Simulation summary

Within BLYP, rock-salt MnO in Fm-3m, #225 is found to have a highest phonon frequency as q → 0 including the nonanalytic term of 413 cm⁻¹ and a longitudinal-optical (LO) phonon frequency at the Brillouin zone center of 413 cm⁻¹. Experimentally, it has a zone-centre LO phonon of 552 cm⁻¹ (infrared reflectivity oscillator fit).
Within PBE0, tetragonal TlInTe2 in I4/mcm, #140 is found to have a θ_D of 137 K. When it is measured, the Debye temperature is 148 K (TlSe type).
Within HSE06+D3, B2 TiNi in Pm-3m, #221 is found to have a formation energy from the elements of -0.43 eV/atom. In experiments on it, the formation enthalpy is -67 kJ/mol (B2).
Within revTPSS, TlAgSe2 in P-31m, #162 is found to have a formation energy from the elements of 0.12 eV/atom.
Within DFT-PBEsol, gamma-InSe in R3m, #160 is found to have a lattice constant a of 4.008 Å and a length of lattice vector c of 25.295 Å. In the lab, it shows a = 4.005, c = 24.96 Å (rhombohedral, X-ray diffraction).
Within vdW-DF2, cubic Laves phase LaAl2 is found to have an average volume per atom of 23.6 Å^3/atom.
Within DFT-r2SCAN, ZrW2O8 in P213 is found to have a cohesion energy of 6.69 eV/atom.
Within LAK, ZrI3 in Pmmn, #59 is found to have an average volume per atom of 41.6 Å^3/atom. Experiment gives ZrI3 (P63/mcm) a volume of 37.78 Å³/atom (diffraction).
Within r2SCAN+rVV10, α-CaF2 is found to have a G_iso of 45.3 GPa, an aggregate Young's modulus of 117 GPa, a Poisson's ratio (polycrystalline average) of 0.290, an elastic tensor component C11 of 176 GPa, an elastic tensor component C12 of 51.5 GPa and an elastic tensor component C13 of 51.5 GPa. Measurements on CaF2 (Fm-3m) find a shear modulus of 42.4 GPa (fluorite, 298 K), a Young's modulus of 96 GPa, a Poisson's ratio of 0.29 (fluorite), a C11 of 164.4 GPa (cubic, single crystal, 298 K) and a C12 of 43.98 GPa (single crystal, 298 K).
high-temperature GeS2 was studied in RPBE (remark: it relaxed far from the starting structure), where its lattice constant a equals 7.005 Å, its b-axis lattice constant equals 17.019 Å, its length of lattice vector c equals 14.900 Å and its unit cell parameter beta equals 90.78 degrees. Experimentally, GeS2 (P21/c) has a = 6.695, b = 16.037, c = 11.423 Å (monoclinic layered, single crystal, 300 K, single-crystal X-ray diffraction, on the paper's own axes).
A15 Mo3Si in Pm-3n was studied in vdW-DF3-opt2, where its lattice constant a equals 4.886 Å. In experiments on Mo3Si (Pm-3n), a = 4.89 Å.
Na2ZnGe2S6 in Cc was studied in r2SCAN+rVV10, where its lattice constant a equals 7.207 Å, its b-axis lattice constant equals 12.308 Å, its length of lattice vector c equals 11.419 Å and its unit cell parameter beta equals 99.85 degrees.
orthorhombic GdScO3 was studied in r2SCAN, with HSE06's ε∞, where its static dielectric constant ε_0 equals 25.8. Experiment gives it a static permittivity of 23.8 (capacitance at room temperature).
CdCl2-type CoCl2 was studied in PBE+D3 (remark: D3 may have made this false), where its lattice constant a equals 3.497 Å and its length of lattice vector c equals 17.219 Å. When CoCl2 (R-3m) is measured, a = 3.54 Å (CdCl2 type).
Fe2Mo3O8 in P6_3mc, #186 was studied in RPBE, where its lattice constant a equals 5.852 Å and its length of lattice vector c equals 10.109 Å. Measurements on it find a = 5.78, c = 10.061 Å (hexagonal polar, 275 K, neutron powder diffraction).
WCl4 in C2/m, #12 was studied in HSE06+D3, where its lattice constant a equals 11.686 Å, its b-axis lattice constant equals 6.390 Å, its length of lattice vector c equals 8.050 Å and its unit cell parameter beta equals 131.21 degrees. In the lab, it shows a = 11.782, b = 6.475, c = 8.062 Å (single crystal, single-crystal X-ray diffraction, on the paper's own axes).